Calculated properties

Crystal  Space group  Theory  Remark  Formation energy per atom [eV per atom]  measured
CrMnO4  #63  PBE+U  -  -1.88  -
ZnSnO2  I4mm  SevenNet-l3i5+D3(BJ) (machine-learned potential)  -  -1.26  -
Li5TiNAs2  #123  PBEsol  -  -0.75  -
Pd3Co2NiSi3  #6  PBEsol  -  -0.57  -
Zr6GaAl5  #12  PBEsol  -  -0.47  -
cubic perovskite BaNbO3  #221  PBEsol  -  -2.95  -
tetragonal pentamolybdenum trisilicide  #140  PBE  -  -0.40  formation enthalpy -67 kcal/mol (tetragonal T1, 298 K)
La4Pb3  #220  vdW-DF-cx  doubtful: it includes the strain energy of another functional's geometry  -0.62  formation enthalpy -489 kJ/mol (give or take 0.022, at 300 K, by direct isoperibol calorimetry)
TiNiGeV  #31  MS2  doubtful: it includes the strain energy of another functional's geometry  -0.37  -
HfSnO4  #65  LAK  doubtful: it includes the strain energy of another functional's geometry  -2.96  -
titanium arsenide  #194  SCAN  doubtful: it includes the strain energy of another functional's geometry  -1.02  -
Ca4HfO6  #167  PBE  -  -3.03  -